CuAl2-type Ta2Ni
functional: MS-PBEl
V/N: 15 A^3/atom
lab value: volume 15.69 Å³/atom (diffraction)